DFT results

Crystal, Symmetry, System, Theory, Remark, Result, measured
Al4P2AsSb, "Pmm2, #25", under biaxial strain of -1% in the (010) plane, PET-OMat-S (machine-learned potential), without LO-TO splitting, highest Γ-point phonon frequency 398 cm⁻¹, -
Co2TaO4, Imma, -, PBE, -, ρ_calc 7.512 g/cm3; nearest-neighbor distance averaged over all atoms 1.995 Å; lattice constant a 5.951 Å; b lattice parameter 6.147 Å; c 8.769 Å; mean distance d_avg of the 6 nearest atoms from the Ta site 2.041 Å, -
tetragonal PbTiO3, "P4mm, #99", under biaxial strain of +1% in the (110) plane, PBEsol, -, lattice constant a 3.884 Å; c 4.233 Å; ρ_calc 7.881 g/cm3; nearest-neighbor distance averaged over all atoms 1.998 Å; minimum distance from Pb to its nearest neighbors 2.503 Å; d_max from Pb to its first coordination shell 2.817 Å, "unstrained PbTiO3 (P4mm): density = 7.9 g/cm³ (single crystal); unstrained PbTiO3 (tetragonal, P4mm): a = 3.902, c = 4.147 Å"
Sr2TiSnO6, "I4/m, #87", -, LDA, -, volume 12 Å^3/atom, -
Sr2Cu3InO7, "Pmmm, #47", pressurized to 8 GPa, PBE, -, lattice constant a 3.604 Å; b lattice parameter 3.839 Å; c 11.23 Å; ρ_calc 6.337 g/cm3; nearest-neighbor distance averaged over all atoms 2.022 Å; minimum distance from In to its nearest neighbors 2.296 Å, -
TaW3Mo2, "Cm, #8", -, LDA, -, volume 16 Å^3/atom, -
ZrCrMnOs, "I-4m2, #119", -, r²SCAN, doubtful: it includes the strain energy of another functional's geometry, formation enthalpy 0.1 eV atom⁻¹, -
Sn2ZnH6, "I4/mmm, #139", -, PBEsol, -, ρ_calc 5.384 g/cm3; nearest-neighbor distance averaged over all atoms 1.991 Å; lattice constant a 3.400 Å; c 16.48 Å; mean distance d_avg of the 8 nearest atoms from the Sn site 2.373 Å, -
In3NAsSb, P3m1, +0.8% biaxial strain in the (0001) plane, PBEsol, -, volume 26 Å^3/atom, -
BiInSb2Te6, "Cm, #8", uniaxial strain ∥ [010]: +1%, PBE+D3(BJ), -, d_max from Sb to its first coordination shell 3.234 Å; strain averaged over the two transverse directions -0.355 %, -
InSc3O6, "Pm, #6", pressurized to 4 GPa, PBE, doubtful, harmonic mean of the directional hole effective masses 1.325 m_e, -
MoWS2Se2, "P-6m2, #187", -, r²SCAN, doubtful, electron band mass 0.50 m_e, -
Ag3Bi, "Pm-3m, #221", -, PET-OMAD-S (machine-learned potential), -, volume 20 Å^3/atom, -
TiNbCo4Al2, "Pmm2, #25", -, PBEsol, -, lattice constant a 3.649 Å; b lattice parameter 3.843 Å; c 7.154 Å; ρ_calc 7.125 g/cm3; nearest-neighbor distance averaged over all atoms 2.472 Å, -
hexagonal InGaO3, "P6_3/mmc, #194", -, PBE, -, volume 12 Å^3/atom, volume = 11.42 Å³/atom (diffraction)
Ba2CuTeSe6, "I4/m, #87", -, PET-OMat-S (machine-learned potential), -, lowest zone-center optical phonon frequency (negative if imaginary) -55.10 cm⁻¹, -
Sc3InN4, "R-3m, #166", -, PBE0, -, theoretical band gap E_g 2.4 eV, -
FeNbTe4, "Pm, #6", under biaxial strain of +1.5% in the (001) plane, rev-vdW-DF2, -, N(E) within ~0.4 eV of E_F 0.698 states/eV per atom; average of the two in-plane principal stresses (tension taken as positive) 1.537 GPa, -
tau-Ni20Al3B6, -, -, PBE, -, volume 10 Å^3/atom, -
L10 NiCu, "P4/mmm, #123", uniaxial strain ∥ [110]: +1%, rSCAN, doubtful, N(E) within ~0.2 eV of E_F 0.980 states/eV per atom, -
SrGdCuO4, I4mm, -, MACE-MPA-0 (machine-learned potential), -, bulk modulus 133 GPa, -
Mg4GeSiO8, "P3m1, #156", -, MS2, -, harmonic mean of the directional hole effective masses 3.663 m_e, -
AuCuGa2O4, "P-6m2, #187", pressurized to 6 GPa, PBEsol, -, lattice constant a 2.946 Å; c 11.80 Å; ρ_calc 8.689 g/cm3; nearest-neighbor distance averaged over all atoms 1.930 Å; minimum distance from Ga to its nearest neighbors 1.972 Å; d_max from Ga to its first coordination shell 1.978 Å, -
TiNbAlC, "P-6m2, #187", -, PET-MAD-S 1.6 (machine-learned potential), -, formation enthalpy -0.8 eV atom⁻¹, -